- TiW2Mo2C5 (space group P3m1): r2SCAN meta-GGA magnetic moment per atom 0.06 Bohr magnetons per atom
- VMnF6 (space group R-3): DFT (PBEsol) (remark: not the ground state) magnetic moment per atom 0.50 Bohr magnetons per atom
- hexagonal Cu1 Ru2 (space group P-6m2), constrained to the Ru2Rh lattice: rSCAN magnetic moment per atom 0.17 Bohr magnetons per atom
- spinel Ni2GeO4, under biaxial strain of +1% in the (001) plane: r²SCAN+rVV10 magnetic moment per atom 0.57 Bohr magnetons per atom
- tetragonal As2 Ba1 Cr1 Ni1 (space group I-4m2), at 12 gigapascals: optPBE-vdW magnetic moment per atom 0.38 Bohr magnetons per atom
- InFeF6 (space group P-1), -1.5% uniaxial strain along [11-20]: PBEsol0 magnetic moment per atom 0.00 Bohr magnetons per atom
- cubic Ba1 Ca1 Fe1 Se6 Sr1 (space group F-43m): vdW-DF-cx magnetic moment per atom 0.26 Bohr magnetons per atom
- full-Heusler MnCo2Ge, at 7.5 gigapascals: r2SCAN meta-GGA magnetic moment per atom 1.25 Bohr magnetons per atom; vs experimental value: MnCo2Ge (Fm-3m) at ambient pressure: saturation moment per atom 1.278 μB (saturation magnetisation)
- cubic Al1 Co3 (space group Fm-3m): r2SCAN meta-GGA magnetic moment per atom 1.21 Bohr magnetons per atom
- tetragonal Ag1 Fe2 Ni3 (space group P4/mmm): WC magnetic moment per atom 1.14 Bohr magnetons per atom
- paramontroseite VO2 (space group Pnma), +5.4% shear strain between [001] and [100]: DFT (PBEsol) magnetic moment per atom 0.33 Bohr magnetons per atom
- orthorhombic Co1 Fe2 Ni1 (space group F222): DFT (PBEsol) magnetic moment per atom 1.81 Bohr magnetons per atom
- orthorhombic Al1 Co1 (space group Pmmn): HSE06 hybrid DFT (remark: doubtful: it relaxed to a cell whose proportions differ from the given one's by over 8%) magnetic moment per atom 0.90 Bohr magnetons per atom
- tetragonal Cu1 In2 O4 (space group P4/ncc), constrained to the Bi2CuO4 lattice: DFT (PBEsol) magnetic moment per atom 0.14 Bohr magnetons per atom
- cubic Ba2 Mn1 O6 Zr1 (space group Fm-3m): PBEsol+U (remark: not the ground state) magnetic moment per atom 0.30 Bohr magnetons per atom
- tetragonal La1 Mg6 Ti1 (space group P4/mmm): DFT-LDA (remark: not the ground state) magnetic moment per atom 0.00 Bohr magnetons per atom
- tetragonal Fe1 Ir3 (space group P4/mmm), under biaxial strain of +0.75% in the (001) plane: BEEF-vdW magnetic moment per atom 0.00 Bohr magnetons per atom
- tetragonal C2 Cr2 Sr1 (space group I4/mmm), under biaxial strain of +1% in the (001) plane: DFT-LDA magnetic moment per atom 0.00 Bohr magnetons per atom
- orthorhombic B2 Mn2 Pt1 (space group Cmmm): HSE06 hybrid DFT magnetic moment per atom 1.67 Bohr magnetons per atom
- FeGe2 (space group I4/mcm), -2.4% uniaxial strain along [001], other dimensions held: DFT (PBEsol) magnetic moment per atom 0.35 Bohr magnetons per atom
- orthorhombic Ge2 Lu1 Mn2 (space group Fmmm): DFT (PBEsol) magnetic moment per atom 0.75 Bohr magnetons per atom
- 1T-VS2 (space group P-3m1), uniaxially strained by -1.2% along [11-20]: HSE06+D3(BJ) magnetic moment per atom 0.33 Bohr magnetons per atom
- rhombohedral Fe3 Ta2 V1 (space group R-3m): r²SCAN+SOC (remark: doubtful) magnetic moment per atom 0.92 Bohr magnetons per atom
- trigonal Ca1 Mn2 P2 (space group P-3m1): HISS magnetic moment per atom 2.00 Bohr magnetons per atom